Calculated properties

formula, symmetry, measured, functional, volume [A^3/atom]
Zn17Np2, R-3m, -, DFT (r2SCAN), 15.8
CrAgLiF6, C2, -, r2SCAN+U, 11.9
FeMnC, P2/m, -, DFT (r2SCAN), 9.9
BeNiUTe, P2_1/m, -, r2SCAN+rVV10, 19.3
Ni(NH3)2I2 (diamminenickel(II) iodide), C2/m, -, r2SCAN+rVV10, 13.5
AgCs2F6, I4/mmm, -, r2SCANh, 20.6
Cu2EuLi2, I4/mmm, -, DFT (r2SCAN), 19.4
PtBaRa2Te2, P-3m1, -, DFT (r2SCAN), 42.1
Hg2Cu2S3, C2, -, DFT (r2SCAN), 21.9
V2Ti3Sb3, P6_3/mcm, -, DFT (PBEsol), 17.4
HgBr2 (mercury(II) bromide), Pnma, HgBr2 (Cmc21): volume = 32.73 Å³/atom (diffraction), r2SCAN+rVV10, 31.7
Os2NaP2, I4/mmm, -, DFT (r2SCAN), 15.6
WTa3LaO12, Pm, -, DFT (r2SCAN), 14.1
KCuCdSe2, I-4m2, -, DFT (r2SCAN), 24.7
LiPb2F5, I41/a, -, DFT (r2SCAN), 14.1
MnCdI4, I-4, -, r2SCAN+rVV10, 39.5
RuYO4, P2/c, -, DFT (r2SCAN), 12.0
ReCo2O6, P4_2/mnm, -, DFT (r2SCAN), 9.4
VLuH4, P4/mmm, -, DFT (r2SCAN), 8.4
Li2BeBr4, I-42m, -, DFT (PBE), 27.3
GdNa3Cl6, R-3, -, DFT (PBE), 28.0
Al4Gd3Eu, I4/mmm, -, DFT (PBE), 24.6
LuOCl (lutetium oxide chloride), R-3m, -, r2SCAN+rVV10, 18.1
CrAlCa2O5, Ima2, -, r2SCAN+U, 11.8
Au3Mn5Li, C2, -, DFT (r2SCAN), 15.6
Lu2Mo3O12 (lutetium molybdate), I4_1/a, -, DFT (r2SCAN), 12.9
VMnN2, C2/m, -, DFT (r2SCAN), 9.3
HfKCsTe3, Cmcm, -, DFT (PBE), 49.9
AgKS, Cmcm, -, DFT (PBE), 28.3
Gd2Cu2InH2, P4/mbm, -, DFT (r2SCAN), 15.9
NaScF4, P1, "NaScF4 (P31): volume = 12.50 Å³/atom (293 K, diffraction)", DFT (r2SCAN), 10.6
LiBF4 (lithium fluoroborate), Cc, "LiBF4 (P3121): volume = 12.67 Å³/atom (200 K, diffraction)", PBE0, 13.9